* rhenium boride (Re3B) in #63: LDA electronic density of states near the Fermi level (within about 0.2 eV) 0.549 states/eV per atom
* B2 MgLu: LDA electronic density of states near the Fermi level (within about 0.2 eV) 1.157 states/eV per atom, Fermi velocity averaged over the Fermi surface 3.588 10⁵ m/s
* MnP-type PtGe, +2.25% biaxial strain in the (001) plane: rSCAN electronic density of states near the Fermi level (within about 0.2 eV) 0.229 states/eV per atom
* PdAu3Sn in P3m1, -0.75% biaxial strain in the (0001) plane: PW91 electronic density of states near the Fermi level (within about 0.2 eV) 0.432 states/eV per atom
* TaPF in P3m1: r²SCAN+rVV10 electronic density of states near the Fermi level (within about 0.2 eV) 0.593 states/eV per atom, Fermi velocity averaged over the Fermi surface 4.072 10⁵ m/s
* HgAsSe2 in #166: PBEsol electronic density of states near the Fermi level (within about 0.2 eV) 0.456 states/eV per atom, Fermi velocity averaged over the Fermi surface 7.629 10⁵ m/s, C11 93.20 GPa, C12 57.72 GPa, C13 58.25 GPa, C33 76.94 GPa
* hafnium zirconium nitride (HfZrN2) in #123, on the lattice of HfTiN2: PBE electronic density of states near the Fermi level (within about 0.2 eV) 0.284 states/eV per atom, Fermi velocity averaged over the Fermi surface 10.72 10⁵ m/s
* vanadium molybdenum nitride (VMoN2) in #187, on the lattice of NbMoN2: RPBE electronic density of states near the Fermi level (within about 0.2 eV) 0.726 states/eV per atom
* LiCaAlP2 in Pmmm: PBE (remark: doubtful) electronic density of states near the Fermi level (within about 0.2 eV) 0.462 states/eV per atom
* intermetallic CoRh3 in #65, on the lattice of CoCu3: vdW-DF-C09 electronic density of states near the Fermi level (within about 0.2 eV) 1.653 states/eV per atom, Fermi velocity averaged over the Fermi surface 3.077 10⁵ m/s, spin polarisation of the electronic states near the Fermi level -32.19 %, highest spin moment of any atom 1.337 μB
* WMoN2 in P3m1: revPBE electronic density of states near the Fermi level (within about 0.2 eV) 0.356 states/eV per atom
* PbTiN2 in R-3m, at 4 GPa: PBE electronic density of states near the Fermi level (within about 0.2 eV) 0.150 states/eV per atom, Fermi velocity averaged over the Fermi surface 2.998 10⁵ m/s
* WTa2CN2 in #38, -3% uniaxial strain along [010]: r²SCAN+rVV10 electronic density of states near the Fermi level (within about 0.2 eV) 0.121 states/eV per atom, strain energy 15.81 meV/atom, uniaxial tensile stress (negative in compression) -14.81 GPa
* Lu6AuHg in Pm-3: PBE electronic density of states near the Fermi level (within about 0.2 eV) 1.172 states/eV per atom
* HfS2 in P-3m1, on the lattice of PtS2: LAK electronic density of states near the Fermi level (within about 0.2 eV) 0.037 states/eV per atom
* rhenium molybdenum oxide (ReMoO6) in #123, +1.6% biaxial strain in the (001) plane: PBEsol electronic density of states near the Fermi level (within about 0.2 eV) 0.164 states/eV per atom, mean in-plane stress σ∥ (positive = tensile) 9.658 GPa
* intermetallic NiZnInBi in #156, +1.5% biaxial strain in the (0001) plane: LDA electronic density of states near the Fermi level (within about 0.2 eV) 0.387 states/eV per atom, Fermi velocity averaged over the Fermi surface 8.131 10⁵ m/s, mean in-plane stress σ∥ (positive = tensile) 2.221 GPa
* Mo3Sb2 in R-3m, at 9 GPa: PBE electronic density of states near the Fermi level (within about 0.2 eV) 0.773 states/eV per atom
* gold tin antimonide (AuSn8Sb) in #21, -0.8% biaxial strain in the (001) plane: SCAN (remark: doubtful: the k-mesh, or the interpolation on it, may be too coarse) electronic density of states near the Fermi level (within about 0.2 eV) 0.498 states/eV per atom
* TaNb4N5 in P-6m2: PW91 electronic density of states near the Fermi level (within about 0.2 eV) 0.094 states/eV per atom
* HfMn in Pm-3m: PBE electronic density of states near the Fermi level (within about 0.2 eV) 1.188 states/eV per atom, Fermi velocity averaged over the Fermi surface 3.538 10⁵ m/s, spin polarisation of the electronic states near the Fermi level -74.95 %, Hill shear modulus 65.08 GPa, aggregate Young's modulus Y (VRH) 171.4 GPa, C11 274.1 GPa
* hcp Ni in P63/mmc: PBEsol electronic density of states near the Fermi level (within about 0.2 eV) 1.987 states/eV per atom, Fermi velocity averaged over the Fermi surface 1.988 10⁵ m/s, spin polarisation of the electronic states near the Fermi level -82.92 %, highest spin moment of any atom 0.643 μB [measured: Ni (fcc, Fm-3m): ordered moment = 0.6 μB (for Ni, 0 K, neutron diffraction)]
* beta-MnO2 in #136, +2% uniaxial strain along [001]: PBEsol electronic density of states near the Fermi level (within about 0.2 eV) 0.230 states/eV per atom, highest spin moment of any atom 2.462 μB, uniaxial tensile stress (negative in compression) 7.066 GPa [measured: unstrained MnO2 (rutile, P42/mnm): ordered moment = 2.34 μB (for Mn, neutron scattering)]
* titanium tantalum silicide (TiTaSi2) in #47, on the lattice of TiVSi2: PBE electronic density of states near the Fermi level (within about 0.2 eV) 0.536 states/eV per atom, Fermi velocity averaged over the Fermi surface 5.241 10⁵ m/s